Q: What does r2SCAN+rVV10 give for MgAgAs-type AuScSn?
A: The volume is 22 Å³/atom.
When it is measured, the volume is 22.04 Å³/atom (diffraction).

Q: What does r2SCAN give for the europium lutetium oxide EuLu₂O₄ (space group Pnma, orthorhombic) (remark: without LO-TO splitting)?
A: The highest zone-center phonon is 608 cm-1.

Task: estimate the HSE06 result for Mg₄Se₃Te (space group R3m, rhombohedral).
Answer: calculated least direct gap 2.43 eV

Task: estimate the r2SCAN+rVV10 result for the (010) facet of hafnium zinc nitride Hf₂ZnN (space group Cmcm, orthorhombic).
Answer: surface energy 1.9 J/m2

Q: What does r2SCAN+U give for pyrochlore Ge₂O₇Y₂?
A: The calculated band gap is 4.1 eV.

Task: estimate the r2SCAN+rVV10 result for SrHfSiO5 (space group C2/c).
Answer: magnetic moment 0.0 μB/atom

Q: What does r2SCAN give for the La-Ni-In compound LaNi₄In₆ (space group I4̄2m, tetragonal)?
A: The magnetic moment is 0.0 μB/atom.

Q: What does r2SCAN give for the (100) facet of gold sulfide Au₂S (space group Pn3̄m, cubic)?
A: The surface energy is 0.6 J/m2.